Simulation summary

Zn6S3SeTe2 [P3m1], -1.6% biaxial strain in the (0001) plane
functional: PBEsol
cell volume per atom: 22.1 Å3/atom

BaNi2PAs [I4mm, #107], -0.5% biaxial strain in the (001) plane
functional: PET-MAD-S 1.6 (machine-learned potential)
cell volume per atom: 19.1 Å3/atom

Na2V9O19 [C2/m]
functional: PBE+U
cell volume per atom: 11.8 Å3/atom

Mg2SnSiO6 [R3], +3% biaxial strain in the (0001) plane
functional: rigid-ion Morse (force field)
cell volume per atom: 10.8 Å3/atom

6H-SiC [P63mc]
functional: r2SCAN
cell volume per atom: 10.3 Å3/atom
observed: volume = 10.36 Å³/atom (6-layer polytype, diffraction)

Li7VSn [Cmmm, #65]
functional: PBE
cell volume per atom: 17.8 Å3/atom

rutile HfO2 [P42/mnm], +1% uniaxial strain along [110]
functional: PBEsol
cell volume per atom: 12.4 Å3/atom
observed: unstrained HfO2 (P21/c): volume = 11.53 Å³/atom (diffraction)

cubic AgNbO3
functional: PBEsol
cell volume per atom: 12.3 Å3/atom
observed: AgNbO3 (Pbcm): volume = 12.15 Å³/atom (292 K, diffraction)